| Compound | Symmetry | Case | experimental value | Method | Remark | Result |
|---|---|---|---|---|---|---|
| TaWSi2C4 | P3m1 | biaxial ε∥ = -2.4%, (0001) plane | - | DFT (r2SCAN) | - | unit-cell parameter a 3.092 Å; length of lattice vector c 11.14 Å; density 8.444 g/cm^3; average nearest-neighbour interatomic distance 1.930 Å; minimum first-shell distance around Ta 2.040 Å; longest Ta–neighbour distance in the first coordination sphere 2.160 Å |
| ordered Ga0.5Al0.5As | Cm | +1.6% axial strain along [100] at fixed cross-section | - | PW91 | - | effective mass of electrons 0.07 m_e |
| Dy2Co12P7 | P-6 | - | - | DFT (PBE) | - | formation energy from the elements -0.81 eV per atom |
| hexagonal yttrium orthoaluminate | P63/mmc | [1-100] axis strained uniaxially by -1.6% | unstrained YAlO3 (P63/mmc): volume 12.34 Å³/atom (diffraction) | DFT (r2SCAN) | - | cell volume per atom 11.7 Å³/atom |
| GaIn2N3 | Cmcm | - | - | rev-vdW-DF2 | doubtful: the gap is so narrow that the bands may be crossed or inverted | calculated Eg 0.02 eV |
| WAlN2 | P3m1 | +2.4% biaxial (0001) strain at constant perpendicular cell length | - | AM05 | - | electronic DOS in a window of about ±0.2 eV centered on the Fermi energy 0.703 states/eV per atom; ⟨vF⟩ 2.370 10⁵ m/s; strain energy Es 20.09 meV atom⁻¹; mean in-plane normal stress in the tension-positive convention 11.79 GPa |
| BaFeMn2O6 | C2/m | - | - | PBE+U | - | magnetic moment 1.20 Bohr magnetons per atom |
| K2NCl | P-6m2 | - | - | PET-MAD-S 1.6 (machine-learned potential) | without LO-TO splitting | highest phonon wavenumber at q = 0 (without LO–TO splitting) 1515 1/cm |
| SiGa | F-43m | - | - | DFT (r2SCAN) | - | calculated Eg 0.00 eV |
| beta-chromium phosphate | - | - | a = 5.165, b = 7.75, c = 6.131 Å (on the paper's own axes) | DFT (r2SCAN) | not the ground state | density 3.952 g/cm^3; average nearest-neighbour interatomic distance 1.599 Å; unit-cell parameter a 5.169 Å; lattice parameter b 7.775 Å; length of lattice vector c 6.146 Å; mean P-site bond distance (CN = 4) 1.540 Å |
| zinc blende indium nitride | - | - | InN (P63mc): volume 15.39 Å³/atom (diffraction) | DFT (LDA) | - | cell volume per atom 15.3 Å³/atom |
| CoNiB2 | Amm2 | -3% biaxial strain in the (001) plane | - | DFT (PBEsol) | - | electronic DOS in a window of about ±0.2 eV centered on the Fermi energy 0.477 states/eV per atom; ⟨vF⟩ 3.621 10⁵ m/s; strain energy Es 22.58 meV atom⁻¹ |
| ZrTiSi2 | Pmn21 | -1% biaxial strain in the (001) plane | - | PET-OMat-S (machine-learned potential) | - | cell volume per atom 16.1 Å³/atom |
| double perovskite strontium nickel tungstate | I4/m | - | band gap 3.17 eV (powder, diffuse reflectance) | DFT (LDA) | - | calculated Eg 0.35 eV |
| Ba2HfTiSe6 | P-3m1 | [0001] axis strained uniaxially by +3% | - | DFT (PBEsol) | - | unit-cell parameter a 6.989 Å; length of lattice vector c 6.272 Å; density 6.101 g/cm^3; average nearest-neighbour interatomic distance 2.765 Å; minimum first-shell distance around Ba 3.496 Å; longest Ba–neighbour distance in the first coordination sphere 3.837 Å |
| CoAuCu2Sn4 | P3m1 | [11-20] axis strained uniaxially by -2% | - | DFT (PBE) | - | average strain perpendicular to the loading direction 0.704 % |
| MgZn2HgSe4 | Pmm2 | +0.5% biaxial strain in the (001) plane | - | HSE06@PBE | - | calculated direct band gap 1.530 eV |
| Na3LiCl3I | R3m | - | - | DFT (LDA) | - | cell volume per atom 21.8 Å³/atom |
| WSSe | Cm | +1.6% biaxial (100) strain at constant perpendicular cell length | - | DFT (LDA) | - | effective mass of electrons 0.48 m_e |
| Ag3In3PbSb | Pm | - | - | DFT (r2SCAN) | - | mean Pb-site bond distance (CN = 10) 3.354 Å |
| ordered MoSe1.5Te0.5 | P3m1 | P3m1 atomic arrangement with 6% mixed pairs | - | r²SCAN+D3(BJ) | - | unit-cell parameter a 3.358 Å; length of lattice vector c 13.27 Å; density 7.129 g/cm^3; average nearest-neighbour interatomic distance 2.562 Å |
| MgCu2-type ZrFe2 | - | - | volume 14.83 Å³/atom (diffraction) | DFT (r2SCAN) | - | cell volume per atom 14.9 Å³/atom |
| VSnS2Se2 | P3m1 | biaxial ε∥ = -1%, (0001) plane | - | PBE+D3(BJ) | - | magnetic moment 0.17 Bohr magnetons per atom |
| SrSc2B2O7 | R32 | - | - | DFT (LDA) | doubtful | hole effective mass (harmonic mean over directions) 4.211 m_e |
| 2H-Si0.5Ge0.5 | - | [11-20] axis strained uniaxially by +2.4% | Si0.5Ge0.5 (diamond-type random alloy, Fd-3m): highest zone-centre phonon 490 cm⁻¹ (film, 300 K, Raman scattering) | DFT (LDA) | without LO-TO splitting | highest phonon wavenumber at q = 0 (without LO–TO splitting) 409 1/cm |
| rutile tin dioxide | - | [100] axis strained uniaxially by +1.5% | unstrained SnO2 (rutile, P42/mnm): highest zone-centre phonon 782 cm⁻¹ (single crystal, B2g) | DFT (PBE) | without LO-TO splitting | highest phonon wavenumber at q = 0 (without LO–TO splitting) 681 1/cm |
| Rb3MnF5 | P4/mbm | - | - | PBE+U | - | cell volume per atom 21.2 Å³/atom |
| CdZnW2O8 | P2 | [010] axis strained uniaxially by +3% | - | PET-OMat-S (machine-learned potential) | - | cell volume per atom 12.6 Å³/atom |
| Cd2AsCl | R3m | - | - | PET-OMat-S+D3(BJ) (machine-learned potential) | - | formation energy from the elements -0.39 eV per atom |
| ordered In0.5Ga0.5S | - | isolated sheet, in-plane uniaxial ε = -1.5%, ⊥ shortest lattice translation | - | PBE0@PBE | doubtful | ionisation energy 7.09 eV |
| WMoGeSi3 | Amm2 | [010] axis strained uniaxially by -1.5% | - | DFT (PBE) | - | longest Ge–neighbour distance in the first coordination sphere 2.679 Å; average strain perpendicular to the loading direction 0.221 % |
| RuZr2NbN4 | Cmmm | - | - | DFT (PBEsol) | - | electronic DOS in a window of about ±0.2 eV centered on the Fermi energy 0.716 states/eV per atom |